Calculations on molybdenite (molybdenum disulphide) [P6$_{3}$/mmc] with an optimally tuned hybrid (PBE-based, with a spin-orbit correction) yield a calculated difference between the minimum direct gap and the fundamental gap with the optimally tuned hybrid functional of 0.64 eV.
Calculations on B1 gallium nitride (spin-unpolarized) with DFT (r2SCAN) yield an average volume per atom of 9.4 A^3/atom. In experiments on GaN (P63mc), the volume is 11.52 Å³/atom (diffraction).
With DFT (r2SCAN), we obtain for hexagonal Co1 Zn3 [P6$_{3}$/mmc] a Wulff-averaged surface energy of 1.16 J/m2, a dominant facet family's share of the equilibrium crystal shape (ECS) area of 45 %, a flatness of the equilibrium crystal habit of 1, a crystal elongation from the Wulff construction of 1.054, a sphericity of the Wulff shape of 0.93 and an energy of formation for a particle 5 nanometres in size of 0.111 eV/atom.
With DFT (r2SCAN), we obtain for a hexagonal Cu2 Pr1 Pt3(20-21) slab [P6/mmm] a γ$_{surf}$ of 1.58 J/m2.
Calculations on cubic C1 Hf2 [Fd-3m] (spin-unpolarized) with DFT (r2SCAN) yield an average volume per atom of 16.5 A^3/atom.
With DFT (r2SCAN), we obtain for an orthorhombic Ga3 Ir1 Tb1(1 0 2) slab [Pnma] a work function φ of 3.60 eV.
Calculations on a tetragonal Fe8 Ni1(1 1 0) slab [I4/mmm] with DFT (r2SCAN) yield a γ$_{surf}$ of 2.46 J/m2.
With DFT (r2SCAN), we obtain for a monoclinic Ac4 La1 Pt4(0 0 1) slab [C2/m] a γ$_{surf}$ of 0.66 J/m2.
With DFT (r2SCAN), we obtain for a V$_{Zn}$[0] center in cubic ordered Mg$_{0.75}$Zn$_{0.25}$Se [P-43m] (Zn-rich limit) a ΔE$_{f}$ of 4.46 eV.
With DFT (r2SCAN), we obtain for a tetragonal In1 Mn7 N2(0 0 1) slab [P4/mmm] a γ$_{surf}$ of 1.08 J/m2.
Calculations on an orthorhombic Al2 Co1 Y1(0 4 1) slab [Cmcm] (spin-unpolarized) with r2SCAN+rVV10 yield a work function φ of 3.77 eV.
Calculations on RbDyZnTe3 [Cmcm] with hybrid DFT (HSE06) (remark: 4f levels left out) yield a calculated lowest direct bandgap of 2.12 eV and a calculated E$_{g}$^SOC of 1.89 eV.